WPt15Se16 (Fmm2) | HSE | theoretical bandgap energy: 0.5 eV
perovskite CaRbH3 | HSE | theoretical bandgap energy: 4.5 eV
wurtz-stannite MgCu2SiSe4 | DD-RSH-CAM with spin-orbit coupling | theoretical bandgap energy: 2.8 eV
Li3BS3 (Pnma) | HSE | theoretical bandgap energy: 4.1 eV
InBi3S6 (R3m) | HSE | theoretical bandgap energy: 1.3 eV
Nb7LaO12 (P21/c) | DD-r2SCANH with spin-orbit coupling | theoretical bandgap energy: 1.2 eV
Rb3NaNb4P8O32 (P1) | HSE | theoretical bandgap energy: 4.4 eV
Ga2Te5 (I4/m) | r²SCAN | theoretical bandgap energy: 1.3 eV; vs lab value: Ga2Te5 (I4/m): smallest direct gap 1.36 eV (film, optical absorption corrected for scattering)
MoSc (Pm-3m) | r2SCAN+rVV10 | theoretical bandgap energy: 0.0 eV
β-ZnP2 (P21/c) | HSE | theoretical bandgap energy: 1.4 eV; vs lab value: band gap 1.6 eV (beta, monoclinic, exciton optical spectroscopy)
Ge2N3H (Cmc21) | HSE | theoretical bandgap energy: 4.6 eV
K2P2S6 (Immm) | r2SCAN+rVV10 | theoretical bandgap energy: 1.9 eV